Simulation summary

- Au5Sb [R32], As_Sb center, 1 out of 4: GGA-PBEsol (remark: doubtful) DOS within ~0.4 eV of E_F 0.316 states/eV per atom
- (11-20)-oriented WC-type NbN surface, 7.4-Å-thick slab: LDA DOS within ~0.2 eV of E_F 0.589 states/eV per atom
- (11-20)-oriented ordered Ga0.5Al0.5N surface [P3m1], 9.5-Å-thick slab: LDA theoretical bandgap 2.21 eV
- HfSiO4 [I41/amd]: LDA theoretical smallest direct gap 5.518 eV
- InPbTe2 [R-3m]: GGA-PBE a 4.511 Å, lattice parameter c 22.59 Å
- ordered W0.5Mo0.5Si2, film, in (010) orientation,, ~8 Å thick ({001} of the parent tetragonal lattice), outermost Si replaced by As: GGA-PBEsol (remark: doubtful) work function 4.85 eV
- MgCdSe2 [P3m1], (11-20) surface, 8.6 Å film: HSEsol electron affinity χ 3.85 eV
- CoRhAgCu [P1]: GGA-PBEsol average volume per atom 13.2 Å3/atom
- (0 1 0)-oriented YScN2 surface [C2/m], 6.6-Å-thick slab: LDA theoretical smallest direct gap 1.025 eV
- LaNiSnH2 [P63/mmc], (11-20) surface, 4.4 Å film: GGA-PBE surface formation energy 0.99 J m-2
- α-quartz SiO2 [P3221]: GGA-PBE a 5.029 Å, lattice parameter c 5.518 Å, D_calc 2.476 g cm⁻³, average distance from each atom to its closest neighbor 1.625 Å, shortest interatomic distance 1.625 Å; vs experiment: a = 4.9, c = 5.39 Å (quartz), density 2.65 g/cm³ (β-quartz (low-temperature form, trigonal), 293 K)
- ZrTi2N3 [P-3m1]: PET-MAD-S 1.6 (machine-learned potential) average volume per atom 10.4 Å3/atom
- NaLi2S3 [Amm2]: HSE theoretical bandgap 1.24 eV
- α-SnSe [Pnma], sheet, 3 layers: LDA ionization potential 4.59 eV; vs experiment: SnSe (orthorhombic (GeS-type, Pnma)): ionisation energy 4.92 eV ((100) face, XPS secondary cut-off)
- α-Si3N4 [P31c], neutral V_Si center (site 2 of 2), supercell size: 28 atoms, chemical potential limit: N-rich: GGA-PBE (remark: doubtful: it includes the strain energy of another functional's geometry) formation energy E_f 8.79 eV
- ordered PbGe2.5Si2.5 [P3m1], Bi_Pb center (site 2 of 2), 1 out of 6: GGA-PBE DOS within ~0.4 eV of E_F 0.159 states/eV per atom